{"compound": "SnHfO₄ (tin hafnium oxide)", "space_group": "P4̄2₁m", "method": "GW (G0W0 from PBE)", "calculated direct band gap [eV]": 3.799}
{"compound": "Al₂AsSb", "space_group": "R3m", "system": "-2% equibiaxial strain in (112̄0)", "method": "TPSS", "calculated direct band gap [eV]": 0.556}
{"compound": "TiGeO₄", "space_group": "P4̄2₁m", "system": "at the lattice parameters of SnGeO₄", "method": "DFT-LDA", "calculated direct band gap [eV]": 1.123}
{"compound": "BaZn2CTe", "space_group": "P3m1", "method": "MS2", "remark": "doubtful: the gap is so narrow that the bands may be crossed or inverted", "calculated direct band gap [eV]": 0.141}
{"compound": "Ga₂AlP₃ (gallium aluminum phosphide)", "space_group": "P3m1", "method": "GW (G0W0 from PBE)", "calculated direct band gap [eV]": 2.743}
{"compound": "PbSi₅N₈", "space_group": "R3̄m", "system": "+4.5% (0001) biaxial strain, out-of-plane dimension fixed", "method": "GFN1-xTB (tight binding)", "calculated direct band gap [eV]": 0.898}
{"compound": "Cs₂NaScI₆ (cesium sodium scandium iodide)", "space_group": "Fm3̄m", "measured": "optical gap = 3.1 eV (powder, diffuse reflectance)", "method": "WC", "calculated direct band gap [eV]": 2.234}
{"compound": "InAl₂As₃ (indium aluminum arsenide)", "space_group": "P3m1", "method": "HSE06@PBE", "calculated direct band gap [eV]": 1.327}
{"compound": "ZnSn₃O₄ (zinc tin oxide)", "space_group": "I4mm", "system": "+2% axial strain along [001] at fixed cross-section", "method": "PBE+D3(BJ)", "remark": "doubtful: the k-points may have missed a band edge, or a crossing of bands", "calculated direct band gap [eV]": 1.993}
{"compound": "CaPbTi₂O₆ (calcium lead titanium oxide)", "space_group": "Pmm2", "method": "HSE06 hybrid DFT", "calculated direct band gap [eV]": 4.115}
{"compound": "h-BN", "space_group": "P63/mmc", "measured": "BN (hexagonal (layered), P63/mmc): smallest direct gap = 6.42 eV (film, 300 K, photocurrent excitation spectroscopy)", "method": "GW (G0W0 from PBE)", "calculated direct band gap [eV]": 4.956}
{"compound": "BiSb₃S₆", "system": "two-dimensional crystal", "method": "HSE06 hybrid DFT", "calculated direct band gap [eV]": 1.476}
{"compound": "ZnCaSeTe", "space_group": "R3m", "system": "P = 1.5 GPa", "method": "DFT (PBEsol)", "calculated direct band gap [eV]": 1.298}
{"compound": "nitratine (NaNO3)", "space_group": "R-3c", "system": "-0.5% uniaxial strain along [11-20]", "method": "DFT (PBEsol)", "calculated direct band gap [eV]": 3.284}
{"compound": "CdPbPF", "space_group": "P4/nmm", "method": "r2SCAN0", "calculated direct band gap [eV]": 2.385}
{"compound": "Zr₃HfO₈ (zirconium hafnium oxide)", "space_group": "P4̄m2", "method": "GW (G0W0 from PBE)", "calculated direct band gap [eV]": 5.709}
{"compound": "SnSSe", "space_group": "P3̄m1", "system": "+1% equibiaxial strain in (0001)", "method": "r2SCAN+rVV10", "calculated direct band gap [eV]": 1.308}
{"compound": "SrSnMoO₆ (strontium tin molybdenum oxide)", "space_group": "P312", "system": "at the lattice parameters of CaSnMoO₆", "method": "HSE06@PBE", "calculated direct band gap [eV]": 3.984}
{"compound": "GeSiO₄", "space_group": "Cmmm", "system": "-2% uniaxial strain parallel to [100]", "method": "DFT-LDA", "calculated direct band gap [eV]": 3.503}
{"compound": "TaMo₂ReS₈ (tantalum molybdenum rhenium sulfide)", "space_group": "Pmm2", "system": "+2% equibiaxial strain in (010)", "method": "HSE06@PBE", "calculated direct band gap [eV]": 1.862}
{"compound": "Ba₂ZrTiO₆ (barium zirconium titanium oxide)", "space_group": "P4/mmm", "system": "-0.75% uniaxial strain parallel to [110]", "method": "DFT (PBEsol)", "calculated direct band gap [eV]": 1.991}
{"compound": "cubic perovskite CsCdF3", "space_group": "Pm-3m", "method": "HSE06 hybrid DFT", "calculated direct band gap [eV]": 6.757}
{"compound": "Sn4S2SeTe", "space_group": "Pm", "method": "rev-vdW-DF2", "calculated direct band gap [eV]": 0.800}
{"compound": "half-Heusler SnPtHf", "system": "at the lattice parameters of TiPtSn", "method": "r2SCAN meta-GGA", "calculated direct band gap [eV]": 2.255}
{"compound": "titanium dioxide", "space_group": "Pnma", "measured": "TiO2 (anatase, I41/amd): smallest direct gap = 3.5 eV", "method": "PBE0", "calculated direct band gap [eV]": 5.417}
{"compound": "Cs₄As₃Cl₃", "space_group": "Cm", "system": "-1% equibiaxial strain in (001)", "method": "HSE06@PBE", "calculated direct band gap [eV]": 1.036}
{"compound": "GaAl₃O₆ (gallium aluminum oxide)", "space_group": "R3", "measured": "GaAl3O6 (alloy, R-3c): band gap = 7.88 eV (film, XPS energy-loss onset)", "method": "HSE06@PBE", "calculated direct band gap [eV]": 6.356}
{"compound": "SZO", "space_group": "Amm2", "method": "HSE06@PBE", "calculated direct band gap [eV]": 5.729}
{"compound": "K₅AgSe₃ (potassium silver selenide)", "space_group": "P6̄2m", "method": "HSE06 hybrid DFT", "calculated direct band gap [eV]": 2.002}
{"compound": "AsNbO₄", "space_group": "Pna2₁", "system": "+1.6% uniaxial strain parallel to [001]", "method": "revPBE", "calculated direct band gap [eV]": 2.684}
{"compound": "zirconium diselenide", "space_group": "P4₂/nmc", "measured": "ZrSe2 (P-3m1): smallest direct gap = 1.61 eV", "method": "B3LYP", "calculated direct band gap [eV]": 1.639}
{"compound": "hexagonal GeSb4Te7", "space_group": "P-3m1", "system": "-1% biaxial strain in the (0001) plane", "method": "HSE06@PBE", "remark": "doubtful: the step to a band edge, which was taken from another method's bands, may not hold here", "calculated direct band gap [eV]": 0.356}